First-principles data

* MoSe₃ (molybdenum triselenide) in P2₁/c: optB88-vdW calculated E_gap 0.0 eV
* YAlN2 in P3m1: vdW-DF2 hole effective mass (harmonic mean over directions) 2.015 m_0
* TiFeNiAl in F-43m, ε_biax = +1.5% in the (001) plane: EAM (force field) volume 14 Å3/atom
* Ag₂GeTe₂Se in Cmc2₁: MACE-MPA-0 (machine-learned potential) volume 30 Å3/atom
* HgPb₂Sn₂Te₅ in Imm2: DFT (r2SCAN) DOS near E_F (about ±0.2 eV) 0.246 states/eV per atom
* NbAs₂ (niobium diarsenide) in P6₄22: hybrid DFT (HSE06) (remark: without LO-TO splitting) highest optical phonon frequency at Γ 206 1/cm; vs measured: NbAs2 (monoclinic, C2/m): highest zone-centre phonon 300 cm⁻¹ (single crystal, 10 K, polarized Raman scattering)
* Zr₃Ru in Immm: r²SCAN+D3(BJ)+SOC E_form -0.3 eV/atom
* Ca₄N₂Se in Cmcm: DFT (r2SCAN) volume 20 Å3/atom
* BaOsAsO6 in P312: hybrid DFT (HSE06) (remark: not the ground state) calculated E_gap 1.4 eV
* Hf₃NbTa₄Ge₄ in Amm2: DFT (PBEsol) E_form -0.6 eV/atom
* Sc₃Zn₂Ga in P-3m1: PET-MAD-S 1.6 (machine-learned potential) E_form -0.5 eV/atom
* HfRhNiZn in I-4m2: DFT (PBEsol) lowest zone-centre optic mode frequency (negative when imaginary) 135.2 1/cm, ab-plane electron-phonon resistivity at 300 K 37.14 μΩ-cm, phonon-limited resistivity along the c axis at 300 K 4.984 μΩ-cm, electron-phonon coupling parameter 0.219, electron mean free path at 300 K 11.45 nm
* SrCuNiZn2 in Cmcm, on the lattice of SrNiAuZn2: DFT (r2SCAN) lowest zone-centre optic mode frequency (negative when imaginary) 48.64 1/cm
* MgPtIn in F-43m: PET-OMAD-S (machine-learned potential) volume 21 Å3/atom
* ordered MgS₀.₅Te₀.₅ in P3m1, at 4 GPa: DFT (r2SCAN) length of lattice vector a 4.183 Å, length of lattice vector c 6.789 Å, mass density 3.362 g/cc, mean nearest-neighbour distance 2.480 Å, min. S–1NN distance 2.392 Å, longest S bond length in the first coordination shell 2.476 Å
* Pd₂AgSn in P4/mmm, same cell size and shape as Au₂AgSn: vdW-DF3-opt2 DOS near E_F (about ±0.2 eV) 0.423 states/eV per atom
* TiRu₄Al₃ in P4/mmm: PET-OMat-S (machine-learned potential) Hill shear modulus 94.81 GPa, VRH-averaged elastic modulus E 245.6 GPa, single-crystal elastic constant C11 327.6 GPa, single-crystal elastic constant C12 123.7 GPa, single-crystal elastic constant C13 144.4 GPa, single-crystal elastic constant C33 316.4 GPa
* CaCu2SiS4 in I-42m: DFT (r2SCAN) length of lattice vector a 5.876 Å, mass density 3.429 g/cc, mean nearest-neighbour distance 2.257 Å
* Sc₂HfN in Immm, ε_biax = -2.4% in the (001) plane: DFT (r2SCAN) (remark: without LO-TO splitting) highest optical phonon frequency at Γ 561 1/cm
* ordered ScSb₀.₂As₀.₈ in Immm: DFT (PBEsol) Θ_D (elastic) 379.2 K
* MgHgGe₂As₄ in I-4, -1.2% [001] uniaxial strain: DFT (PBEsol) volume 25 Å3/atom
* MgHgZn₂S₄ in R3m, (0001) in-plane biaxial strain of +2.4%, no out-of-plane cell relaxation: DFT (PBEsol) energy difference ΔE with respect to the unstrained lattice 10.95 meV atom⁻¹, mean in-plane stress (negative in compression) 3.242 GPa
* NiO (nickel monoxide) in R-3m, ε = -3% along [1-100], all other strain components zero: mBEEF largest single-site spin moment (m_max) 1.558 μB, energy difference ΔE with respect to the unstrained lattice 12.18 meV atom⁻¹, σ (uniaxial, tension positive) -10.73 GPa; vs measured: unstrained NiO (NaCl type, rhombohedrally distorted, R-3m): ordered moment 1.8 μB (for Ni)
* KCu₂NbS₄ in Ama2: DFT (PBEsol) volume 23 Å3/atom
* Al2ZrTi in P4mm: r²SCAN+rVV10 E_form -0.2 eV/atom
* NaTaO₂ in P6₃/mmc: MACE-MPA-0 (machine-learned potential) (remark: without LO-TO splitting) highest optical phonon frequency at Γ 607 1/cm
* ordered Sc₂Te₂.₅Se₀.₅ in C2: PET-OMAD-S (machine-learned potential) E_form -1.3 eV/atom
* WPdNi₄ in F-43m: HSE12 volume 12 Å3/atom
* CaAu₂GeS₂Se₂ in C2: MACE-MPA-0 (machine-learned potential) (remark: without LO-TO splitting) highest optical phonon frequency at Γ 324 1/cm
* Ag₂InBS₄ in I-4: DFT (r2SCAN) calculated E_gap 1.5 eV
* Ca3YPt4Cd2 in C2: DFT (PBEsol) volume 22 Å3/atom
* TiIn₄N₅ in I-4m2: vdW-DF E_form -0.3 eV/atom